HSEsol gives trigonal gallium aluminum nitride (Ga2AlN3) (#156) (biaxially strained by +2% in the (0001) plane) a theoretical band gap of 3.4 eV. Experimentally, Ga2AlN3 (alloy, P63mc) has a band gap of 4.09 eV (film, photoluminescence peak).
hybrid DFT (HSE06) predicts that trigonal ZrGe2SiO8 (#156) has a theoretical band gap of 5.1 eV.
PET-OMat-S (machine-learned potential) predicts that cubic ruthenium silicide (RuSi2) (#225) (in the unit cell of CoSi2) has a bulk modulus B of 359 GPa.
PET-OMAD-S (machine-learned potential) predicts that orthorhombic GeSc2Se2Te2 (#44) has an atomic volume of 25 Å³ per atom.
SevenNet-0+D3(BJ) (machine-learned potential) gives YSi2NbO8 (I-4) a Hill shear modulus of 81.57 GPa, a Young's modulus E in the Hill approximation of 213.5 GPa, a stiffness matrix element C11 of 329.0 GPa, a stiffness matrix element C12 of 144.4 GPa, a stiffness matrix element C13 of 122.9 GPa and a stiffness matrix element C33 of 254.5 GPa.
PET-OMat-S (machine-learned potential) gives SbGaAs2 (P-4m2) an atomic volume of 29 Å³ per atom.
DFT (LDA) predicts that trigonal Rh-Ni-Al compound RhNi2Al3 (#164) has a DOS within ~0.2 eV of E_F of 0.528 states/eV per atom.
DFT (PBE) gives Pd2GeSi (P21/m) a lowest optical phonon frequency at Γ (imaginary shown as negative) of 90.16 cm⁻¹.